Calculated properties

r2SCAN meta-GGA predicts that substitutional Nb on the Co site (6-fold site) in Hf4Co7Ge6 (Im-3m) (1 in every 14 substituted) has a unit cell dimension a of 7.839 Å, an average distance from the dopant site to its 6 nearest neighbors of 2.587 Å and a volume change per atom of 2.334 %.
r2SCAN meta-GGA gives Ti3CrC4 (R-3m) a unit cell dimension a of 3.036 Å and a length of lattice vector c of 29.39 Å.
HSE06 hybrid DFT gives substitutional Rh on the Be site in wurtzite beryllia (1 in every 18 substituted) a unit cell dimension a of 2.739 Å, a length of lattice vector c of 4.446 Å, an average distance from the dopant site to its 4 nearest neighbors of 2.018 Å and a volume change per atom of 5.791 %.
r2SCAN meta-GGA gives In7AlSb8 (Amm2) a unit cell dimension a of 9.205 Å, a lattice parameter b of 9.209 Å and a length of lattice vector c of 12.98 Å.
r2SCAN meta-GGA gives Bi substituting for V in VSi2 (P3212) (1 in 9) a unit cell dimension a of 4.601 Å, a length of lattice vector c of 6.508 Å, an average distance from the dopant site to its 10 nearest neighbors of 2.803 Å and a volume change per atom of 6.722 %.
r2SCAN meta-GGA gives substitutional S on the P site in AgIn3P2Te2 (P-4m2) (1 in every 8 substituted) a unit cell dimension a of 4.354 Å, a length of lattice vector c of 12.64 Å, an average distance from the dopant site to its 4 nearest neighbors of 2.666 Å and a volume change per atom of 1.030 %.
r2SCAN meta-GGA predicts that substitutional B on the C site (site 2 of 2) in Nb7C3N4 (P-6m2) (11.1% B substitution) has a unit cell dimension a of 3.002 Å, a length of lattice vector c of 20.06 Å, an average distance from the dopant site to its 6 nearest neighbors of 2.263 Å and a volume change per atom of 0.516 %.
DFT (PBEsol) gives substitutional Zr on the Np site in NpNi2 (C2/m) (1 in every 12 substituted) a unit cell dimension a of 8.434 Å, a lattice parameter b of 4.873 Å, a length of lattice vector c of 4.912 Å, an average distance from the dopant site to its 16 nearest neighbors of 2.899 Å and a volume change per atom of -0.162 %.
r2SCAN meta-GGA predicts that substitutional I on the S site (site 3 of 3) in Cu3SbS4 (Pmn2_1) (1 in every 16 substituted) has a unit cell dimension a of 7.622 Å, a lattice parameter b of 6.594 Å, a length of lattice vector c of 6.337 Å, an average distance from the dopant site to its 4 nearest neighbors of 2.838 Å and a volume change per atom of 2.876 %.
r2SCAN meta-GGA predicts that substitutional Cu on the Ni site in γ′-trinickel aluminide (Pm-3m) (1 in every 24 substituted) has a unit cell dimension a of 3.530 Å, an average distance from the dopant site to its 12 nearest neighbors of 2.510 Å and a volume change per atom of 0.286 %.
r2SCAN meta-GGA gives substitutional Bi on the Mn site in Mg5MnS6 (C2/m) (1 in every 4 substituted) a unit cell dimension a of 6.396 Å, a lattice parameter b of 11.20 Å, a length of lattice vector c of 6.408 Å, an average distance from the dopant site to its 6 nearest neighbors of 2.807 Å and a volume change per atom of 2.471 %.
r2SCAN meta-GGA gives Ti3TaAl2C2 (P3m1) a unit cell dimension a of 3.053 Å and a length of lattice vector c of 13.80 Å.
r2SCAN meta-GGA predicts that Mo2GaC MAX phase (P6_3/mmc) has a unit cell dimension a of 3.068 Å and a length of lattice vector c of 13.03 Å. In experiments on it, a = 3.01, c = 13.18 Å (MAX phase).
r2SCAN meta-GGA predicts that Li substituting for W in hexagonal WSi2 (P6222) (1 in 9) has a unit cell dimension a of 4.620 Å, a length of lattice vector c of 6.524 Å, an average distance from the dopant site to its 10 nearest neighbors of 2.604 Å and a volume change per atom of 0.349 %.
r2SCAN meta-GGA predicts that substitutional Bi on the Te site in Ag3VTe4 (P-43m) (25% Bi substitution) has a unit cell dimension a of 6.395 Å, an average distance from the dopant site to its 4 nearest neighbors of 2.766 Å and a volume change per atom of -0.942 %.
r2SCAN meta-GGA predicts that substitutional Cl on the O site (next to 2 Ir and 1 W) in IrWO5 (Amm2) (1 in every 20 substituted) has a unit cell dimension a of 3.761 Å, a lattice parameter b of 3.932 Å, a length of lattice vector c of 12.50 Å and a volume change per atom of 1.624 %.
r2SCAN meta-GGA predicts that Bi2Pd (Pa-3) has a unit cell dimension a of 6.773 Å.
DFT (PBEsol) predicts that delta-uranyl oxide has a unit cell dimension a of 4.128 Å, a volumetric mass density of 6.752 g/cm³, a mean nearest-neighbor separation of 2.064 Å and an average distance d_avg from U to the 6 nearest atoms of 2.064 Å. As measured, it has a = 4.146 Å (diffraction) and a density of 6.69 g/cm³ (δ, cubic).
r2SCAN meta-GGA gives TaRh8 (I4/mmm) a unit cell dimension a of 8.151 Å, a length of lattice vector c of 3.834 Å, a volumetric mass density of 13.09 g/cm³, a mean nearest-neighbor separation of 2.699 Å and a min. internuclear distance of 2.686 Å.
r2SCAN meta-GGA gives substitutional Re on the Mn site (site 1 of 3) in MnGa (R-3m) (1 in every 13 substituted) (remark: doubtful) a unit cell dimension a of 12.79 Å, a length of lattice vector c of 8.013 Å, an average distance from the dopant site to its 12 nearest neighbors of 2.622 Å and a volume change per atom of 2.146 %.
r2SCAN meta-GGA predicts that substitutional O on the N site (next to 3 Mg, 2 Ta and 1 Ti) in Mg4Ta3TiN8 (R-3m) (1 in every 16 substituted) has a unit cell dimension a of 6.075 Å, a length of lattice vector c of 15.38 Å, an average distance from the dopant site to its 6 nearest neighbors of 2.215 Å and a volume change per atom of -0.111 %.
r2SCAN meta-GGA predicts that Sc2InAl2N5 (Imm2) has a unit cell dimension a of 3.062 Å, a lattice parameter b of 4.432 Å and a length of lattice vector c of 15.39 Å.
HSE06 hybrid DFT predicts that substitutional As on the Ge site in scheelite hafnium germanate (12.5% As substitution) has a unit cell dimension a of 4.868 Å, a length of lattice vector c of 10.51 Å, an average distance from the dopant site to its 4 nearest neighbors of 1.841 Å and a volume change per atom of 0.686 %.
DFT (PBEsol) gives substitutional Pb on the Ag site (12-fold site) in YAg8Al4 (C2/m) (1 in every 16 substituted) a unit cell dimension a of 10.81 Å, a lattice parameter b of 9.132 Å, a length of lattice vector c of 5.357 Å, an average distance from the dopant site to its 12 nearest neighbors of 3.017 Å and a volume change per atom of 2.784 %.